With r2SCAN, we obtain for MnCoB<sub>2</sub> [Pmc2<sub>1</sub>, #26] a lattice parameter along the a axis of 2.977 angstrom, a lattice parameter b of 3.974 angstrom and a lattice parameter c of 5.427 angstrom.
Experimentally, WTe2 (Pmn21) has a density of 9.43 g/cm³. With r2SCAN+rVV10, we obtain for 2H-WTe<sub>2</sub> a lattice parameter along the a axis of 3.545 angstrom, a lattice parameter c of 14.24 angstrom, a density of 9.406 g/cc, an average nearest-neighbor distance of 2.726 angstrom and an average layer-to-layer distance of 7.121 angstrom.
In the lab, CaPb3 (Pm-3m) shows a = 4.891 Å (AuCu3 type). With r2SCAN, we obtain for CaPb<sub>3</sub> [Pm-3m, #221] a lattice parameter along the a axis of 4.923 angstrom.
Calculations on a freestanding sheet of MoO<sub>2</sub>Cl<sub>2</sub> with HSE06 yield a lattice parameter along the a axis of 3.972 angstrom, a lattice parameter b of 7.798 angstrom and a thickness between the outermost atoms of 4.426 angstrom.
Calculations on In3Se2S [P3m1] with r2SCAN+D3(BJ) yield a lattice parameter along the a axis of 3.974 angstrom and a lattice parameter c of 24.95 angstrom.
With r2SCAN, we obtain for Ru substituting for Ag in AgAlTe2 [I-42d] (10% Ru) a lattice parameter along the a axis of 6.347 angstrom, a lattice parameter c of 12.14 angstrom, a mean dopant–neighbour distance over the 4 closest atoms of 2.694 angstrom and a change in cell volume per atom of -0.553 %.
Measurements on MgCu2SiSe4 (Pmn21) find a = 7.953, b = 6.797, c = 6.507 Å (293 K, diffraction, on the paper's own axes). With HSE06, we obtain for MgCu<sub>2</sub>SiSe<sub>4</sub> [Pmn2<sub>1</sub>, #31] a lattice parameter along the a axis of 7.983 angstrom, a lattice parameter b of 6.835 angstrom and a lattice parameter c of 6.539 angstrom.
Calculations on the Sb<sub>Se</sub> defect in Ba<sub>3</sub>InSe<sub>4</sub>Br [Fmmm, #69] (site fraction 1/16) with HSE06 yield a lattice parameter along the a axis of 12.47 angstrom, a lattice parameter b of 12.45 angstrom, a lattice parameter c of 15.07 angstrom, a d<sub>avg</sub> (doped site to nearest atom) of 2.707 angstrom and a change in cell volume per atom of 1.696 %.